LDA run on rutile TiO2 with 2 Al for Ti and 1 O vacancy in 8 formula units, lowest arrangement found, (100) film at -1% biaxial strain, space group P1, the ideal rutile cell's axes, single domain at 0 K and fixed strain (remark: the same calculation in r2SCAN+rVV10 missed its lab check; r2SCAN+rVV10 missed a lab check of how strain shifts anatase's soft mode; undoped rutile TiO2 comes out much too soft) finished: out-of-plane induced polarization at 1 MV/cm (softer sense) = 2.99 μC cm⁻², electrostatic energy density stored at 1 MV/cm in the dielectrically softer direction along the film normal = 1.53 J/cm³
ωB97M-V//ωB97X-D3(BJ) run on dissociative attachment process e + GaF2Cl → Cl + GaF2⁻ in the gas phase (remark: not checked against measurements) finished: thermochemical threshold Eth(0 K) = 1.16 eV
PBEsol on r2SCAN geometries run on ScAl3 (#221), Ir solute, chemical-potential range limited by precipitation of the pure elements or by vacancies forming spontaneously, without other compounds as competing phases (remark: the same calculation in r2SCAN missed its lab check) finished: activation energy for Al-vacancy-mediated diffusion at equilibrium under Al-rich conditions, referenced to the most stable site = 3.57 eV, Q (V_Al mechanism, equilibrium, Sc-rich, from the most stable site) = 2.94 eV
r2SCAN+rVV10 run on coherent epitaxial Ru film on Mo(110) finished: lower principal misfit strain (positive if stretched) (against its own hcp (0001)) = -4.8 %, higher principal misfit strain (positive if stretched) (against its own hcp (0001)) = 16.6 %, coherency strain relative to bcc (110) with the same volume per atom (tensile positive) = 5.1 %
r2SCAN+rVV10 run on SF6 on Ru(0001) precovered with 0.25 ML O in hcp sites, (2×2) cell, non-dissociative adsorption, θ = 0.99 nm⁻² (remark: not checked against measurements; at best metastable, as a reacted form is lower in r2SCAN+rVV10) finished: adsorbate binding energy Eb (more negative = stronger binding) = -0.39 eV
PBEsol ΔSCF on r2SCAN+rVV10 geometries run on (101) face of alpha-cristobalite SiO2 carrying 4.9 hydroxyls per square nanometre as single silanols, Cl atom (in Cl2H3HfN2; bonded to Hf; one of 2 alike) of the adsorbed product of the step O-HfCl3* + N2H4 → O-HfCl2(NHNH2)* + HCl (earlier: HfCl4 binds at O-H and loses Cl as HCl), surface concentration Γ = 0.61 nm⁻² (remark: its lab check passed, but had no case like this; the product may have lower forms) finished: Cl 2p3/2 BE (vs. E_vac of the adsorbate-free surface, one-point calibration to experiment) = 204.49 eV
LAK on r2SCAN geometries run on a-In-Zn-O (cation ratio In:Zn = 5:1), O atom (bonded to 3 In at 2.05 to 2.18 Å), pristine, quenched model 2 (remark: such values missed their lab check; a learned potential made the glass) finished: C_Q(¹⁷O) = 3.96 MHz
transition-state theory on r2SCAN+rVV10 run on OH-terminated amorphous HfO2 (6.7 OH nm⁻²), reaction [C4H9O3P]H* + Hf(OtBu)4 → [C4H9O3P]Hf(OtBu)3* + tBuOH (Hf(OtBu)4 = tetrakis(tert-butoxo)hafnium) at a full inhibitor layer of butylphosphonic acid (bound by BuPO3H2 + OH* → PC4H10O3* + H2O; 3.3 per nm²), less one molecule per cell,, A = 1.19 nm², P = 10 Pa (remark: not checked against measurements; crowded by its periodic images; one patch of a glass that a learned potential made; with estimated vibrations) finished: Ea(from adsorbed state, 250 °C) in the Arrhenius rate law = 0.75 eV, log10 of the forward prefactor in s⁻¹ at 250 °C, with the adsorbed state as the initial state = 10.7, decadic logarithm of the rate coefficient in s⁻¹ for reaction out of the adsorbed state at 250 °C = 3.5
PBEsol run on rocksalt ZrN, vacancy-assisted diffusion of substitutional oxygen on nitrogen sites, path: the lowest for long-range travel (remark: a rival form or path lies close; not checked against measurements) finished: energy barrier to migration with the cell volume changed hydrostatically by -1.5% = 3.807 eV, energy barrier to migration with the cell volume changed hydrostatically by +1.5% = 3.451 eV, diffusion barrier with -2% equibiaxial strain applied in the (001) plane (most favourable orientation) = 3.821 eV, diffusion barrier with +2% equibiaxial strain applied in the (001) plane (most favourable orientation) = 2.990 eV, Em under [100] uniaxial stress at -1% strain (most favourable orientation) = 3.603 eV, Em under [100] uniaxial stress at +1% strain (most favourable orientation) = 3.495 eV
HSE06 ΔSCF on r2SCAN geometries run on amorphous 3:1:1 indium-gallium-zinc oxide, O atom (neighbours In at 2.09 Å (which has 5 O), In at 2.17 Å (5 O), In at 2.19 Å (5 O); 2.44 Å from the defect) at an O vacancy (charge +2; the missing O was bonded to 4 In; nearest metals In at 2.3 Å, In at 2.4 Å, In at 2.5 Å, In at 2.6 Å and In at 3.6 Å) (remark: not checked against measurements; a learned potential made the glass; without the cell's charged background, about 0.2 eV higher per unit of positive charge) finished: oxygen 1s core-level binding energy minus its mean value in the film without defects = 0.25 eV
HSE06 run on oxygen vacancy (V_O) in the vicinity of the Al2O3/Al0.25Ga0.75N(0001) interface, 3.2 Å into amorphous Al2O3 from interface 2 (N face, (000-1), of Al0.25Ga0.75N), site bonded to 3 Al, EF at the Al0.25Ga0.75N VBM, relative to O2 molecules (remark: one site in one model; not checked against measurements) finished: E_form(q = +1) = 3.02 eV, E_form(q = 0) = 6.44 eV
r²SCAN run on a-InGaZnO4 at a low density of 5.53 g/cm³, O atom (bonded to 2 Ga and 2 Zn; to 1 Ga and 2 Zn without the defect; 2.35 Å from the defect) at interstitial H (charge -1; as H on metal; nearest metals Ga at 1.6 Å, Zn at 1.7 Å, Ga at 3.1 Å, Ga at 3.1 Å and Ga at 3.1 Å) (remark: such values missed their lab check; a learned potential made the glass; usually not the lowest form at this charge) finished: C_Q(¹⁷O) = 2.84 MHz, electric field gradient asymmetry parameter = 0.75
PBEsol run on HfO2:Ti (6.25 cat%) in the monoclinic P21/c phase, lattice-matched to the polar phase's (111) plane under 0% biaxial strain, own minimum-energy orientation, cation disorder from a single Hf30Ti2O64 SQS (remark: not checked against measurements; the monoclinic phase is strongly distorted) finished: shortest lattice parameter of the pseudocubic cell = 5.033 angstrom, pseudocubic lattice parameter bpc, with apc ≤ bpc ≤ cpc = 5.144 angstrom, largest pseudocubic lattice parameter = 5.377 angstrom
harmonic transition-state theory on optB88-vdW//rev-vdW-DF2 run on reaction Pt(CH3)(Cp)* → Pt(Cp)* + CH3* on Si-terminated PtSi(011) (axes b < a < c) (remark: the same calculation in rev-vdW-DF2 missed its lab check on barriers; the surface itself rearranges; the saddle is mainly another motion than the bond's breaking) finished: decadic logarithm of the forward rate coefficient in s⁻¹ at 200 °C = 9.0, decadic logarithm of the forward rate coefficient in s⁻¹ at 300 °C = 9.7, decadic logarithm of the forward rate coefficient in s⁻¹ at 400 °C = 10.2
r2SCAN ΔSCF run on 4H-SiC (P63mc), interstitial C next to interstitial H, 4H polytype, charge +1, on the C site with 4 Si at 1.88 to 1.90 Å, atom: Si with 4 C at 1.83 to 1.87 Å, 1.9 Å from the defect (remark: such values missed their lab check; the frozen core may make Si's shifts 10 to 20% too large) finished: silicon 2p core-electron binding energy minus its value at the same site in the defect-free lattice = 0.60 eV, Si 2p BE shift referenced to the mean over Si sites in the pristine host = 0.58 eV, initial-state contribution to the Si 2p core-level shift relative to the same site in the perfect crystal = 0.68 eV, final-state term of the Si 2p CLS (referenced to the equivalent site in the defect-free bulk) = -0.08 eV
r²SCAN run on single Ni vacancy in amorphous Ni60Nb40, unweighted average over sites (remark: not checked against measurements; a learned potential made the glass; only 2 sites gave a value; sites were chosen for an easy hop of the host's atom) finished: activation barrier for an adjacent Ni atom to fill the vacancy = 0.33 eV
transition-state theory on HSE06-D3(BJ)//r2SCAN+rVV10 run on hydroxylated m-ZrO2(-111) with 4.5 × 10¹⁴ bridging OH/cm², H2O adsorbed on a full inhibitor layer of acetylacetone (enol) (bound by Hacac + OH* → C5H7O2* + H2O; 3.0 per nm²), A = 1.33 nm², P = 10 Pa (remark: r2SCAN+rVV10 missed its lab check on layers' densities and losses) finished: log10 of the equilibrium site occupancy (fraction of sites) by the intact molecule at 250 °C, neglecting reactions = -5.8
r²SCAN run on periclase (MgO), interstitial fluorine (F_i), in the lowest-lying minimum on its diffusion path (remark: not checked against measurements) finished: charge-state -1 relaxation volume, Fermi level pinned to the valence band edge = 19.2 Å^3, defect relaxation volume in charge state -1 at EF = E_CBM = 9.4 Å^3
r²SCAN run on a-In-Ga-O (cation ratio In:Ga = 1:5), Ga atom (bonded to 4 O; 3.47 Å from the defect) at an O vacancy holding one H (charge +1; as H on metal; the missing O was bonded to 3 Ga; nearest metals Ga at 1.8 Å, Ga at 1.8 Å, Ga at 2.2 Å, Ga at 3.5 Å and Ga at 3.9 Å) (remark: not checked against measurements; a learned potential made the glass; without the cell's charged background, about 0.2 eV higher per unit of positive charge; with the core hole its sign may differ) finished: initial-state contribution to the Ga 1s binding energy shift from the average over Ga atoms in the defect-free film = 0.48 eV, defect-induced initial-state shift in the Ga 1s binding energy of the same atom = 0.13 eV
r2SCAN+rVV10 run on Ta_5 on single-layer WSe2, most stable configuration found, no reaction with the surface (remark: this method missed its lab check; rests on an intact structure that is metastable against reacting with the surface; the program warned about an electronic state) finished: binding energy per atom relative to isolated adatoms (positive = bound) = 3.07 eV, adatom detachment energy (one atom, final state an isolated adatom) = 4.31 eV, E/atom above the bulk metal = 3.25 eV, per-atom atomization energy of the supported cluster, to free atoms and the bare surface = 5.05 eV, E_3 + E_2 − EN (adsorbed clusters, N the total number of atoms) = 6.08 eV
scalar-relativistic CCSD(T) run on neutral Ta atom interacting with a neutral Tl atom in vacuum, zero of energy at infinitely separated atoms, lowest electronic state obtained (remark: not checked against measurements; lacks spin-orbit coupling, which matters here) finished: interatomic potential energy U(r) at r = 1.2 Å = 138.1 eV, interatomic potential energy U(r) at r = 1.3 Å = 91.33 eV, interatomic potential energy U(r) at r = 1.4 Å = 61.01 eV, interatomic potential energy U(r) at r = 1.5 Å = 40.96 eV, interatomic potential energy U(r) at r = 1.6 Å = 27.56 eV, interatomic potential energy U(r) at r = 1.8 Å = 11.85 eV
transition-state theory on rev-vdW-DF2//r2SCAN+rVV10 run on clean TiN(100), reaction Mo(cht)(CO)3 → Mo(cht)(CO)2* + CO* (Mo(cht)(CO)3 = tricarbonyl(cycloheptatriene)molybdenum), A = 1.16 nm², P = 10 Pa (remark: this method missed its lab check on sticking probabilities; the adsorbed molecule has a nearly broken bond) finished: Ea(from adsorbed state, 250 °C) in the Arrhenius rate law = 1.26 eV, decadic logarithm of the rate coefficient in s⁻¹ for reaction out of the adsorbed state at 250 °C = 0.2, lg(rf / s⁻¹) per site, reverse reaction excluded, T = 250 °C = 0.2
r²SCAN run on c-Si, substitutional tantalum impurity (Ta_Si) (remark: the spin is unsure) finished: number of unpaired electrons per defect of charge +1 = 0.0, number of unpaired electrons per defect of charge 0 = 1, number of unpaired electrons per defect of charge -1 = 2, μ_Ta in the PAW sphere at defect charge state q = 0 = 0.55 μB, μ_Ta in the PAW sphere at defect charge state q = -1 = 0.96 μB
ωB97M(2)//PBE0-D3(BJ) run on the gas-phase reaction Al(CH3CH(CH2)CH3)Cl2 → Al(CH3)Cl2 + CH3CHCH2 (remark: not checked against measurements) finished: heat of reaction, ΔH, at 298 K = 82.1 kJ mol⁻¹
PBEsol ΔSCF on r2SCAN+rVV10 geometries run on bare RuAl(110), C atom (in C4H11NSi; bonded to 2 H, N and C; one of 2 alike) of reacted SiH3(NEt2) (split into C4H11NSi (on Al and Ru) and 2 × H (on Ru)), coverage 1.00 per nm² (remark: its lab check passed, but had no case like this; other products may be lower) finished: binding energy of the C 1s photoemission line (zero at the Fermi level, calibrated using one measured line) = 285.36 eV
optB88-vdW//rev-vdW-DF2 run on CH3 adsorbed on Al-terminated θ-CuAl2(001) precovered with 2.2 acac per nm², 1.83 nm² cell, acac: acetylacetonate (remark: the same calculation in rev-vdW-DF2 missed its lab check on clean surfaces; the surface itself rearranges; the layer rearranges into a higher form than its reference, and a lower one may exist; the layer has a lower arrangement that the search missed; the clean surface's cell may differ in width) finished: adsorption energy difference from the bare surface (positive if weaker) = 0.00 eV
rev-vdW-DF2 run on Nb7P4 (#12) finished: cell volume per atom = 15.7 Å3/atom; vs observed: volume = 15.65 Å³/atom (diffraction)
ωB97M-V//ωB97X-D3(BJ) run on gas-phase dissociation Cu(nacnac)(NH3)⁺ → Cu(nacnac)⁺ + NH3, nacnac: N,N'-dimethyl-2,4-pentanediiminato (remark: not checked against measurements) finished: ΔE of dissociation at 0 K = 1.42 eV
LAK + Landauer transport run on Σ17(410)[001] STGB in fcc Rh (remark: the same calculation in r2SCAN missed its lab check) finished: specific resistance = 0.393 fΩ m², mean reflection coefficient for electrons = 48.4 %, specific Landauer conductance (per unit area) = 1.232 ×10¹⁵ S/m²
CCSD(T)//ωB97X-D3(BJ) run on dissociative electron capture by gaseous AsH2(OH) to give AsH(OH) + H⁻ (remark: not checked against measurements) finished: thermochemical threshold Eth(0 K) = 2.21 eV
PBE0-D3(BJ)//ωB97X-D3(BJ) run on gas-phase ligand exchange between AlF3 and SiH2Cl2 to form AlClF2 and SiH2ClF (remark: not checked against measurements) finished: reaction enthalpy ΔHr (298 K) = -19.2 kJ mol⁻¹
transition-state theory on r2SCAN-D4//PBE0-D3(BJ) run on gas-phase reaction PH2(OtBu) → PH + tBuOH (remark: not checked against measurements; the products need a change of spin) finished: log10(k∞/s⁻¹) at 200 °C = -13.7, log10(k∞/s⁻¹) at 300 °C = -8.9, log10(k∞/s⁻¹) at 400 °C = -5.5